Crystal & Space group & Case & Method & Remark & Result & measured \\
\hline
cubic GaCdBi2 & Fm-3m & - & SevenNet-l3i5 (machine-learned potential) & - & volume 27.0 Å³ per atom & - \\
monoclinic K4TiVF10 & C2/m & - & MACE-MPA-0 (machine-learned potential) & without LO-TO splitting & top optical phonon 469 cm⁻¹ & - \\
PuPt & R-3m & - & r²SCAN & not the ground state & volume 19.3 Å³ per atom & - \\
orthorhombic Co2Pd6Ni & Fmmm & - & r²SCAN & - & volume 13.8 Å³ per atom & - \\
alpha-cristobalite SiO2 & P41212 & - & HSE06 & - & theoretical smallest direct gap 7.373 eV & SiO2 (P42/mnm): optical gap = 8.75 eV (single crystal, 290 K, optical absorption threshold) \\
tetragonal Mn2CoGe & P4/mmm & (001) plane strained biaxially by -3% & PBEsol+SOC & - & density of states within about 0.2 eV of the Fermi level 1.018 states/eV per atom; largest spin moment on one atom 2.045 μB; largest orbital moment on one atom, in size 0.033 μB & - \\
rhombohedral NiO & R-3m & +0.75% [1-100] uniaxial strain & PBEsol & - & volume 8.8 Å³ per atom & unstrained NiO (Fm-3m): volume = 9.12 Å³/atom (diffraction) \\
monoclinic Ba2Cu2PBiO & Cm & - & PBEsol & - & density of states within about 0.2 eV of the Fermi level 0.548 states/eV per atom & - \\
monoclinic LaAu2ScO4 & C2/m & - & GW (G₀W₀@r²SCAN) & - & theoretical smallest direct gap 3.645 eV & - \\
cubic CrCu3 & Pm-3m & in the unit cell of CrIr3 & PET-OMat-S (machine-learned potential) & - & longitudinal speed of sound in a polycrystal 4.003 km/s; transverse speed of sound in a polycrystal 2.003 km/s; elastic Debye temperature 278.2 K & - \\
triclinic Pb3HgS4 & P1 & - & SCAN & doubtful: it includes the strain energy of another functional's geometry & energy of formation -0.47 eV per atom & - \\
K2NiF4-type Ca2GeO4 & - & (100) plane strained biaxially by +1.5% & LDA & - & mean electron mass 0.42 electron masses & - \\
monoclinic HfZrMo4O16 & Pm & (001) plane strained biaxially by +0.8% & PBEsol & - & energy relative to the unstrained cell 0.537 meV/atom; mean in-plane stress, positive in tension 0.915 GPa & - \\
orthorhombic CdHgZn2Te4 & Amm2 & Cm ordered phase, 46% dissimilar pairs & CAM-B3LYP & doubtful: it includes the strain energy of another functional's geometry & energy relative to the Pm order with 46% unlike pairs 5.647 meV/atom & - \\
La2SiO5 & C2/c & +3% biaxial strain in the (001) plane & HSE12s & - & theoretical smallest direct gap 5.759 eV; hole mass (harmonic mean over directions) 2.018 m_e & - \\
Cu2HgSiSeTe3 & Cm & +1% biaxial strain in the (100) plane & PBEsol & - & volume 26.3 Å³ per atom & - \\
rhombohedral Ag2ZrWO6 & R3 & - & r²SCAN & - & volume 13.7 Å³ per atom & - \\
tetragonal ZrHf4Co & P4/mmm & - & HSE12 & - & density of states within about 0.2 eV of the Fermi level 0.653 states/eV per atom & - \\
rhombohedral Y4Zn3Ga & R-3m & pressure: 1 GPa & r²SCAN & - & lattice constant a 5.015 Å; lattice constant c 24.63 Å; density 5.773 g/cm³; mean distance to the nearest neighbour 3.046 Å; shortest distance from Y to its first shell of neighbours 3.020 Å; longest distance from Y to its first shell of neighbours 3.138 Å & - \\
tetragonal TiMoNi4Ag2 & P-4m2 & - & SevenNet-0 (machine-learned potential) & - & volume 13.7 Å³ per atom & - \\
orthorhombic MnFe8Pt2Pd & Amm2 & - & MACE-MPA-0 (machine-learned potential) & not the ground state & bulk modulus 151 GPa & - \\
tetragonal Cr2NiAu & P4/mmm & - & PET-OMat-S (machine-learned potential) & - & energy of formation 0.24 eV per atom & - \\
tetragonal Pu4LuCo3 & I4/mcm & - & PBEsol & doubtful & density of states within about 0.4 eV of the Fermi level 2.681 states/eV per atom; spin polarisation near the Fermi level 69.54 %; largest spin moment on one atom 4.480 μB & - \\
Y2Pt4ZnGa3 & P-4m2 & -1.2% uniaxial strain along [110] & r²SCAN & - & mean transverse strain 0.403 % & - \\
cubic Be4FeSn & F-43m & - & HSE06 & - & theoretical band gap 0.66 eV & - \\
trigonal Ga2TeSe & P3m1 & P3m1 ordered phase, 0% dissimilar pairs & r²SCAN+D3(BJ) & - & volume 27.3 Å³ per atom & - \\
Cs2K2CdAsP & R-3m & R-3m order with 100% unlike pairs & PBEsol & - & volume 40.8 Å³ per atom & - \\
hexagonal HfN & P-62m & (0001) plane strained biaxially by +3% & HSE06 & - & theoretical band gap 0.00 eV & unstrained HfN (Fm-3m): band gap = 0 eV (a metal, no gap) \\
HfZrTaSe6 & R3 & - & LDA & - & volume 22.1 Å³ per atom & - \\
rhombohedral LaFeO3 & R-3c & up-up-down-down spin configuration & PBEsol+U & - & net moment 0.00 μB per atom & LaFeO3 (orthorhombic perovskite, Pnma): saturation moment per atom = 0.0088 μB (single crystal, in a saturating field, weak ferromagnetic moment of canted antiferromagnet) \\
TaMo2 & Fd-3m & - & BLYP & - & density of states within about 0.2 eV of the Fermi level 1.153 states/eV per atom & - \\
CsCl-type InSe & Pm-3m & - & GW (G₀W₀@PBEsol) & - & density of states within about 0.2 eV of the Fermi level 0.380 states/eV per atom; mean Fermi velocity 7.918 10⁵ m/s & - \\